Calculations on a sheet of Ge4SSeTe2 (+3% biaxial strain in its plane) with rev-vdW-DF2 yield a conduction-band effective mass of 0.26 m0.

Calculations on the molybdenum chromium silicide MoCrSi2 (No. 4) with DFT (PBE) yield a density of states within about 0.2 eV of the Fermi energy of 0.666 states/eV per atom and a spin polarization P close to the Fermi level of 14.33 %.

With DFT (PBE), we obtain for indium arsenate (No. 65) a lowest zone-center optical phonon frequency (negative if imaginary) of 59.04 cm⁻¹.

Calculations on WCoGe (P-62m) (no spin) with MS2 yield a density of states within about 0.4 eV of the Fermi energy of 0.945 states/eV per atom.

In experiments on CsTiBr3 (P63/mmc), the volume is 32.27 Å³/atom (diffraction). With DFT (PBEsol), we obtain for CsTiBr3 (P63/mmc) a volume per atom of 29.8 Å3/atom.

Calculations on Ca3SeTe2 (P-6m2) with PBEsol+D3(BJ) yield a volume per atom of 28.2 Å3/atom.

Calculations on Ge2Sc2Te5 (No. 164) with rev-vdW-DF2 yield a volume per atom of 28.5 Å3/atom.

With DFT-LDA, we obtain for the tin hafnium oxide SnHfO4 (No. 113) a computed bandgap energy of 2.55 eV.

Calculations on intermetallic Zr3Mo3Bi2 (No. 155) with DFT (PBE) yield a volume per atom of 19.9 Å3/atom.

With DFT (PBEsol), we obtain for NiMnSSe (No. 160) a density of 6.362 g/cm³, a mean nearest-neighbour distance of 2.352 Å, an a of 3.491 Å, a c lattice constant of 16.66 Å and an average Ni-site bond length (6 nearest neighbors) of 2.447 Å.

With rev-vdW-DF2, we obtain for MgCuO2 (P4mm) (remark: doubtful) a c lattice constant of 10.33 Å.

Calculations on ordered W0.25Mo0.75Se2 (No. 187) (+4.5% [0001]/[11-20] shear strain) with vdW-DF-cx yield a computed lowest direct bandgap of 1.369 eV.

Calculations on intermetallic CuCoPtNi (No. 47) with vdW-DF-C09 (remark: doubtful: it includes the strain energy of another functional's geometry) yield a ΔE_f of 0.04 eV/atom.

With DFT (PBE), we obtain for the molybdenum chromium carbide Mo2CrC2 (No. 127) a maximum spin magnetic moment on a single atom of 0.000 Bohr magnetons.

With CHGNet 0.3.0 (machine-learned potential), we obtain for rock-salt LaAs (Fm-3m) (-1.2% biaxial strain in the (001) plane) an energy difference ΔE with respect to the unstrained lattice of 1.958 meV/atom and an avg. in-plane stress (+ = tension) of -0.957 GPa.

Measurements on TiCo3 (Pm-3m) find a = 3.571 Å (diffraction). Calculations on L12 TiCo3 (No. 221) with DFT (PBEsol) yield a density of 8.392 g/cm³, a mean nearest-neighbour distance of 2.505 Å, an a of 3.542 Å and an average Ti-site bond length (12 nearest neighbors) of 2.505 Å.

With PET-OMAD-S (machine-learned potential), we obtain for ordered Ge1.5Si1.5N4 (No. 9) (remark: without LO-TO splitting) a highest Γ-point phonon frequency of 971 cm⁻¹.

Measurements on ZnO (P63mc) find an electronic permittivity of 3.7. Calculations on wurtzite zinc oxide with DFT (PBEsol) (remark: doubtful) yield a one-third of the trace of the high-frequency dielectric tensor of 5.714.

Calculations on a sheet of HfS2 with hybrid DFT (HSE06) yield a CBM depth below vacuum of 4.88 eV.

Calculations on ZrSiC2 (No. 156) with DFT (PBE) (remark: doubtful) yield a conduction-band effective mass of 0.74 m0.

Calculations on the barium strontium titanium oxide Ba2SrTi3O9 (No. 164) (-1% [11-20] uniaxial strain) with vdW-DF2 yield a conduction-band effective mass of 0.61 m0.

Calculations on the gallium chloride Ga4Cl7 (No. 166) (external pressure of 4 GPa) with DFT (r2SCAN) yield an a of 6.585 Å, a c lattice constant of 40.24 Å, a density of 3.474 g/cm³ and a mean nearest-neighbour distance of 2.377 Å.

Calculations on Cd2Hg2S3Se (No. 156) with Stillinger-Weber (force field) yield a lowest zone-center optical phonon frequency (negative if imaginary) of 40.29 cm⁻¹.

Calculations on ordered W0.5Mo0.5Al5 (No. 149) with DFT (PBEsol) yield a ΔE_f of -0.20 eV/atom.

Experiment gives unstrained Fe3PO7 (rhombohedral, non-centrosymmetric, R3m) an ordered moment of 4.3 μB (powder, for Fe). Calculations on grattarolaite (Fe3PO7) (ε_biax = -1.2% in the (0001) plane) with DFT (PBE) (remark: not the ground state) yield a maximum spin magnetic moment on a single atom of 3.996 Bohr magnetons, an energy difference ΔE with respect to the unstrained lattice of 1.878 meV/atom and an avg. in-plane stress (+ = tension) of -1.736 GPa.

Calculations on GeYSbS4 (I-4m2) with MACE-MPA-0 (machine-learned potential) yield a ΔE_f of -0.81 eV/atom.

Calculations on TaSi3C4 (No. 156) (-0.8% [0001] uniaxial strain) with GFN1-xTB (tight binding) yield a density of states within about 0.2 eV of the Fermi energy of 0.450 states/eV per atom, an energy difference ΔE with respect to the unstrained lattice of 0.753 meV/atom and a tension-positive uniaxial stress of -2.655 GPa.

With SCAN, we obtain for SnGeSe2 (Pmn21) (-0.8% biaxial strain in the (010) plane) a conduction-band effective mass of 0.22 m0.

In the lab, NbN (Fm-3m) shows a shear modulus of 165 GPa (Voigt average of elastic constants measured by neutron scattering), a Young's modulus of 400 GPa (sound velocity), a C11 of 608 GPa (295 K, neutron scattering), a C12 of 134 GPa (295 K, neutron scattering) and a C44 of 117 GPa (295 K, neutron scattering). With PET-OMat-S (machine-learned potential), we obtain for niobium nitride (No. 225) a G_Hill of 69.31 GPa, a Young's modulus (Voigt–Reuss–Hill average) of 191.5 GPa, an elastic stiffness coefficient c11 of 546.9 GPa, an elastic stiffness coefficient c12 of 130.0 GPa and an elastic stiffness coefficient c44 of 25.82 GPa.

With DFT (PBEsol), we obtain for NaSr2SiI (No. 99) (+4.5% [100]/[001] shear strain) a lowest zone-center optical phonon frequency (negative if imaginary) of 41.25 cm⁻¹.

Calculations on the tantalum vanadium selenide Ta3VSe10 (No. 38) with DFT (r2SCAN) yield an a of 8.679 Å, a lattice parameter b of 8.725 Å, a c lattice constant of 11.86 Å, a density of 5.117 g/cm³, a mean nearest-neighbour distance of 2.361 Å and a shortest Se–X distance (X in the first shell) of 2.270 Å.

With HSE06@PBE, we obtain for the indium gallium aluminum nitride InGaAl6N8 (No. 6) (-2.4% [010] uniaxial strain) a computed bandgap energy of 3.65 eV.